| Compound | Space group | System | Functional | Remark | Result | experiment |
|---|---|---|---|---|---|---|
| CN2Ti3 | No. 12 | - | GFN1-xTB (tight binding) | - | mean atomic volume 9.4 A^3/atom | - |
| cadmium cobaltite | No. 59 | - | LDA | doubtful: it includes the strain energy of another functional's geometry | ΔH_f -1.27 eV per atom | - |
| wurtzite cadmium telluride | - | - | Stillinger-Weber (force field) | - | mean atomic volume 34.0 A^3/atom | CdTe (F-43m): volume 34.01 Å³/atom (diffraction) |
| AlIn5N6 | No. 146 | - | GFN1-xTB (tight binding) | - | mean atomic volume 16.5 A^3/atom | - |
| BaO3Sr2 | No. 164 | -1% uniaxial strain along [0001] | AM05 | - | calculated band gap 2.74 eV | - |
| CuHgNa | No. 187 | - | PBE | - | bulk modulus B 28 GPa | - |
| Pd2SeTe | No. 187 | +2% biaxial strain in the (11-20) plane | PBE | - | ε_⊥ (normal to the (11-20) plane) -2.948 % | - |
| zinc germanium nitride | No. 160 | at 10 GPa | PBEsol | - | mean atomic volume 10.9 A^3/atom | ZnGeN2 (Pna21) at ambient pressure: volume 11.40 Å³/atom (diffraction) |